{"formula": "Ga₄Te₂SeS", "case": "2D form", "xc": "HSE", "remark": "doubtful: differences from other cells or methods may come from unequal k-meshes, smearings or other settings", "valence band maximum below the vacuum level [eV]": 5.9}
{"formula": "RhNi₂", "sg": "P3̄m1", "xc": "GGA-PBE", "remark": "without LO-TO splitting", "highest phonon wavenumber at q = 0 (without LO–TO splitting) [cm⁻¹]": 265}
{"formula": "zinc-blende MoN", "xc": "rSCAN", "density of states N(E) averaged over approximately EF ± 0.2 eV [states/eV per atom]": 1.070, "mean Fermi speed [10⁵ m/s]": 3.702}
{"formula": "InAlPSb", "sg": "Pmm2", "case": "uniaxial strain ∥ [100]: +2.25%", "xc": "GGA-PBE", "calculated band gap [eV]": 0.5}
{"formula": "ordered Mg₀.₅Zn₀.₅O", "sg": "Pmn2₁", "case": "uniaxial strain ∥ [001]: +1.5%", "xc": "GGA-PBE", "maximum distance from Zn to its first-shell neighbors [Å]": 2.024, "average transverse strain [%]": -0.446}
{"formula": "La₄C₂N₅", "sg": "C2/m", "xc": "GGA-PBEsol", "theoretical density [g/cm3]": 6.951, "nearest-neighbor distance averaged over all atoms [Å]": 1.903, "a-axis lattice constant [Å]": 12.22, "unit-cell parameter b [Å]": 3.721, "lattice constant c [Å]": 8.916, "lattice angle β of the conventional cell [°]": 130.1}
{"formula": "Si₂O₃H₂", "sg": "R3̄", "xc": "LDA", "calculated band gap [eV]": 6.1}
{"formula": "TiSiC₂", "sg": "P6₃mc", "xc": "PET-OMat-S (machine-learned potential)", "remark": "without LO-TO splitting", "highest phonon wavenumber at q = 0 (without LO–TO splitting) [cm⁻¹]": 766}
{"formula": "ε-CoSi", "case": "-1% (001) biaxial strain", "xc": "PET-OMat-S (machine-learned potential)", "atomic volume [A^3/atom]": 11}
{"formula": "Hf₃NiSi₄", "sg": "Pm", "xc": "GGA-PBE", "density of states N(E) averaged over approximately EF ± 0.2 eV [states/eV per atom]": 0.454}
{"formula": "ordered Pd₂Ge₀.₅Si₀.₅", "sg": "P6̄m2", "xc": "GGA-PBEsol", "density of states N(E) averaged over approximately EF ± 0.2 eV [states/eV per atom]": 0.515}
{"formula": "Nb3WS4Se4", "case": "sheet, +1% uniaxial strain in its plane, at right angles to a shortest lattice vector", "xc": "LDA", "remark": "doubtful", "WF [eV]": 5.8}
{"formula": "ordered Ge₀.₂₅Si₀.₇₅O₂", "sg": "Cmmm", "case": "+2.4% (001) biaxial strain", "xc": "rigid-ion Morse (force field)", "E_strain [meV per atom]": 11.89, "average in-plane stress (σxx + σyy)/2 (tensile > 0) [GPa]": 8.597}
{"formula": "Pb₃HfTi₂O₉", "sg": "P4mm", "xc": "LDA+U", "atomic volume [A^3/atom]": 13}
{"formula": "TiTe₂", "case": "2D form", "xc": "PBE+SOC", "density of states N(E) averaged over approximately EF ± 0.2 eV [states/eV per atom]": 0.481, "average in-plane Young's modulus of the sheet [N/m]": 43.07}
{"formula": "ordered Sn₀.₂₅Ge₀.₇₅", "sg": "P3m1", "case": "uniaxial strain ∥ [0001]: -1.2%", "xc": "GGA-PBEsol", "average transverse strain [%]": 0.248}
{"formula": "LiF", "sg": "Fm-3m", "case": "-0.5% biaxial strain in the (001) plane", "measured": "unstrained LiF (cubic, Fm-3m): static permittivity 9", "xc": "RPBE+D3", "ε(0)": 12}
{"formula": "CrBr₂", "sg": "C2/m", "case": "P = 3 GPa", "xc": "rVV10", "remark": "not the ground state", "K0 [GPa]": 40}
{"formula": "Ti₂Mn₆AgO₁₃", "sg": "R3̄", "xc": "PBE+U", "maximum spin magnetic moment on a single atom [μB]": 4.080}
{"formula": "tetradymite-type Sb₂SeTe₂", "case": "-1% (0001) biaxial strain", "xc": "PBE+D3(BJ)", "E_strain [meV per atom]": 1.510, "average in-plane stress (σxx + σyy)/2 (tensile > 0) [GPa]": -0.812}
{"formula": "CuFeSe2", "sg": "R-3m", "case": "started as C2/m", "xc": "GGA-PBEsol", "ΔEf [eV per atom]": -0.1}
{"formula": "TiMoSi₄", "sg": "F222", "xc": "GGA-PBEsol", "maximum distance from Ti to its first-shell neighbors [Å]": 3.174}
{"formula": "Mg₃Cd₂Zn₃S₈", "sg": "Cmm2", "xc": "GGA-PBEsol", "atomic volume [A^3/atom]": 22}
{"formula": "Co₂Ni₂Pd", "sg": "R3̄m", "xc": "PET-OMat-S (machine-learned potential)", "ΔEf [eV per atom]": 0.1}
{"formula": "VNCl", "sg": "Cmmm", "case": "P = 6 GPa", "xc": "GGA-PBE", "density of states N(E) averaged over approximately EF ± 0.2 eV [states/eV per atom]": 0.363, "spin polarisation near the Fermi level [%]": 56.55, "maximum spin magnetic moment on a single atom [μB]": 0.689}
{"formula": "Li2Pb2Mg2O5", "sg": "P-3m1", "xc": "GGA-PBE", "ΔEf [eV per atom]": -1.7}
{"formula": "PdNi₃Si₈", "sg": "P4/mmm", "xc": "WC", "density of states N(E) averaged over approximately EF ± 0.4 eV [states/eV per atom]": 0.310}
{"formula": "WMoS₂Se₂", "sg": "Cm", "case": "uniaxial strain ∥ [010]: +0.8%", "measured": "WMoS2Se2 (alloy, P63/mmc): optical gap 1.74 eV (nanostructure, UV-Vis absorbance)", "xc": "HSE06@PBE", "calculated band gap [eV]": 1.2}
{"formula": "Li5Cl4Br", "sg": "I4/mmm", "case": "at 12 GPa", "xc": "PW91", "CBM effective mass [m_e]": 0.42}
{"formula": "SnGeSi₄O₁₂", "sg": "C2", "xc": "mBJ", "calculated lowest direct band-gap energy E_dir [eV]": 5.774}
{"formula": "YRh3C", "sg": "Pm-3m", "case": "+3% uniaxial strain along [111]", "xc": "GGA-PBE", "lowest Γ-point phonon frequency excluding acoustic modes (imaginary reported as negative) [cm⁻¹]": 90.43}
{"formula": "β-brass (ZnCu)", "sg": "Pm3̄m", "measured": "volume 12.77 Å³/atom (diffraction)", "xc": "PET-OMat-S (machine-learned potential)", "atomic volume [A^3/atom]": 13}